{"formula": "orthorhombic TiTaMo2", "sg": "Imm2, orthorhombic", "case": "+3% biaxial strain in the (100) plane, other dimensions held", "xc": "PBEsol", "electronic DOS in a window of about ±0.2 eV centered on the Fermi energy [states/eV per atom]": 0.872, "avg. Fermi velocity v_F [10⁵ m/s]": 4.169, "E(ε) − E(0) [meV/atom]": 39.02, "average in-plane stress (σ_xx + σ_yy)/2 (tensile > 0) [GPa]": 12.76}
{"formula": "tetragonal HfTi2N3", "sg": "I4/mmm, tetragonal", "xc": "PBE", "electronic DOS in a window of about ±0.2 eV centered on the Fermi energy [states/eV per atom]": 0.366}
{"formula": "hexagonal In2NP", "sg": "P-6m2, hexagonal", "xc": "r2SCAN+rVV10", "remark": "doubtful", "electronic DOS in a window of about ±0.2 eV centered on the Fermi energy [states/eV per atom]": 0.134}
{"formula": "tetragonal NiCuAl2", "sg": "P4/mmm, tetragonal", "case": "on the lattice of RuCuAl2", "xc": "LDA", "electronic DOS in a window of about ±0.2 eV centered on the Fermi energy [states/eV per atom]": 0.230, "largest local magnetic moment (spin contribution) [μB]": 0.000}
{"formula": "VTiC2", "sg": "R-3m", "xc": "PBE", "electronic DOS in a window of about ±0.2 eV centered on the Fermi energy [states/eV per atom]": 0.425, "avg. Fermi velocity v_F [10⁵ m/s]": 4.022}
{"formula": "orthorhombic PdNiSi2", "sg": "Pmn21, orthorhombic", "xc": "PBE", "electronic DOS in a window of about ±0.2 eV centered on the Fermi energy [states/eV per atom]": 0.250}
{"formula": "orthorhombic Ag5CdPb2", "sg": "Pmm2, orthorhombic", "xc": "PBE", "electronic DOS in a window of about ±0.2 eV centered on the Fermi energy [states/eV per atom]": 0.275}
{"formula": "tetragonal TaTiC2", "sg": "P4/mmm, tetragonal", "xc": "PBEsol", "electronic DOS in a window of about ±0.2 eV centered on the Fermi energy [states/eV per atom]": 0.294, "avg. Fermi velocity v_F [10⁵ m/s]": 6.998, "shear modulus (VRH average) [GPa]": 228.8, "Hill Young's modulus E_H [GPa]": 550.3, "elastic constant C11 [GPa]": 602.3, "elastic constant C12 [GPa]": 205.2}
{"formula": "Ga2TeS", "sg": "R-3m", "xc": "PW91", "electronic DOS in a window of about ±0.2 eV centered on the Fermi energy [states/eV per atom]": 0.423, "avg. Fermi velocity v_F [10⁵ m/s]": 8.462}
{"formula": "rhombohedral CdSnPSb", "sg": "R3m, rhombohedral", "xc": "RPBE", "electronic DOS in a window of about ±0.2 eV centered on the Fermi energy [states/eV per atom]": 0.413, "avg. Fermi velocity v_F [10⁵ m/s]": 3.923}
{"formula": "monoclinic Ca2Si2Se3Te3", "sg": "Cm, monoclinic", "xc": "PBE", "electronic DOS in a window of about ±0.2 eV centered on the Fermi energy [states/eV per atom]": 0.287}
{"formula": "tetragonal Cu2Cr2PAs", "sg": "P4mm, tetragonal", "case": "+1.8% shear strain between [110] and [001]", "xc": "LDA", "electronic DOS in a window of about ±0.2 eV centered on the Fermi energy [states/eV per atom]": 0.476, "spin polarization around the Fermi energy [%]": 2.36, "largest local magnetic moment (spin contribution) [μB]": 2.826}
{"formula": "ZrTiSe4", "sg": "P-3m1", "xc": "PBE+D3(BJ)", "electronic DOS in a window of about ±0.2 eV centered on the Fermi energy [states/eV per atom]": 0.227, "shear modulus (VRH average) [GPa]": 28.44, "Hill Young's modulus E_H [GPa]": 68.79, "elastic constant C11 [GPa]": 108.5, "elastic constant C12 [GPa]": 21.96, "elastic constant C13 [GPa]": 13.40}
{"formula": "FeB-type MnB", "xc": "PW91", "electronic DOS in a window of about ±0.2 eV centered on the Fermi energy [states/eV per atom]": 0.509, "spin polarization around the Fermi energy [%]": 28.22, "largest local magnetic moment (spin contribution) [μB]": 1.923}
{"formula": "cubic Ti", "sg": "Im-3m, cubic", "measured": "Ti (P63/mmc): plasma energy = 2.52 eV (Drude fit by eye to infrared optical constants)", "xc": "PBE", "electronic DOS in a window of about ±0.2 eV centered on the Fermi energy [states/eV per atom]": 2.163, "avg. Fermi velocity v_F [10⁵ m/s]": 3.079, "free-carrier plasma energy averaged over all directions [eV]": 6.163, "ρ_0λ averaged over transport directions [10⁻¹⁶ Ω m²]": 4.567}
{"formula": "tetragonal TaSbSe5", "sg": "I4mm, tetragonal", "xc": "SCAN", "electronic DOS in a window of about ±0.2 eV centered on the Fermi energy [states/eV per atom]": 0.420}
{"formula": "cubic Mn6MgInC2", "sg": "Fm-3m, cubic", "case": "no spin", "xc": "MS2", "electronic DOS in a window of about ±0.2 eV centered on the Fermi energy [states/eV per atom]": 0.796, "energy relative to the FM-initialized state [meV per Mn atom]": 349.9}
{"formula": "hexagonal Sr", "sg": "P63/mmc, hexagonal", "xc": "RPBE", "electronic DOS in a window of about ±0.2 eV centered on the Fermi energy [states/eV per atom]": 1.300, "avg. Fermi velocity v_F [10⁵ m/s]": 2.462}
{"formula": "NbW2S6", "case": "isolated sheet, -1% biaxial strain in its plane", "xc": "PBE", "electronic DOS in a window of about ±0.2 eV centered on the Fermi energy [states/eV per atom]": 0.397}
{"formula": "cubic LiPtIn2", "sg": "Fm-3m, cubic", "xc": "LDA", "electronic DOS in a window of about ±0.2 eV centered on the Fermi energy [states/eV per atom]": 0.255, "avg. Fermi velocity v_F [10⁵ m/s]": 10.72}
{"formula": "BP", "sg": "Fm-3m", "xc": "PBEsol", "electronic DOS in a window of about ±0.2 eV centered on the Fermi energy [states/eV per atom]": 0.374, "avg. Fermi velocity v_F [10⁵ m/s]": 11.01, "ΔE relative to the ZB phase [meV/atom]": 986.6}
{"formula": "trigonal WSnSe2Te2", "sg": "P3m1, trigonal", "xc": "rVV10", "electronic DOS in a window of about ±0.2 eV centered on the Fermi energy [states/eV per atom]": 0.375}
{"formula": "Ge3SiC2", "sg": "P3m1", "case": "at 2 GPa", "xc": "r2SCAN+SOC", "electronic DOS in a window of about ±0.2 eV centered on the Fermi energy [states/eV per atom]": 0.275}
{"formula": "hexagonal Pt2Ge", "sg": "P63/mmc, hexagonal", "case": "on the lattice of Co2Ge", "xc": "LAK", "electronic DOS in a window of about ±0.2 eV centered on the Fermi energy [states/eV per atom]": 0.324}
{"formula": "tetragonal AuZn2", "sg": "I4/mmm, tetragonal", "case": "+2.25% uniaxial strain along [110]", "xc": "revPBE", "electronic DOS in a window of about ±0.2 eV centered on the Fermi energy [states/eV per atom]": 0.267, "avg. Fermi velocity v_F [10⁵ m/s]": 11.92}
{"formula": "rhombohedral Cd2AsI", "sg": "R-3m, rhombohedral", "xc": "LDA", "electronic DOS in a window of about ±0.2 eV centered on the Fermi energy [states/eV per atom]": 0.255, "avg. Fermi velocity v_F [10⁵ m/s]": 5.824}
{"formula": "orthorhombic SnHg2Se2Te", "sg": "Immm, orthorhombic", "xc": "PBE", "electronic DOS in a window of about ±0.2 eV centered on the Fermi energy [states/eV per atom]": 0.287}
{"formula": "rhombohedral Hf2Nb2MoC5", "sg": "R-3m, rhombohedral", "xc": "r2SCAN+rVV10", "electronic DOS in a window of about ±0.2 eV centered on the Fermi energy [states/eV per atom]": 0.304}
{"formula": "hexagonal MoVS4", "sg": "P-6m2, hexagonal", "case": "+1% uniaxial strain along [1-100]", "xc": "PBE+D3(BJ)", "electronic DOS in a window of about ±0.2 eV centered on the Fermi energy [states/eV per atom]": 0.308, "spin polarization around the Fermi energy [%]": -39.27, "largest local magnetic moment (spin contribution) [μB]": 0.704, "E(ε) − E(0) [meV/atom]": 0.964, "stress along the uniaxial loading direction (positive for tension) [GPa]": 1.929}
{"formula": "trigonal InAlPSb", "sg": "P3m1, trigonal", "case": "+2% biaxial strain in the (10-10) plane", "xc": "PBE", "electronic DOS in a window of about ±0.2 eV centered on the Fermi energy [states/eV per atom]": 0.098, "E(ε) − E(0) [meV/atom]": 6.841, "average in-plane stress (σ_xx + σ_yy)/2 (tensile > 0) [GPa]": 1.914}
{"formula": "β-Ni3Sb", "xc": "PBE", "electronic DOS in a window of about ±0.2 eV centered on the Fermi energy [states/eV per atom]": 0.681, "avg. Fermi velocity v_F [10⁵ m/s]": 5.068, "energy relative to the Pmmn phase [meV/atom]": 41.03}
{"formula": "orthorhombic Bi2MnAlO6", "sg": "Amm2, orthorhombic", "xc": "PBEsol", "remark": "doubtful", "electronic DOS in a window of about ±0.2 eV centered on the Fermi energy [states/eV per atom]": 0.101, "spin polarization around the Fermi energy [%]": 75.27}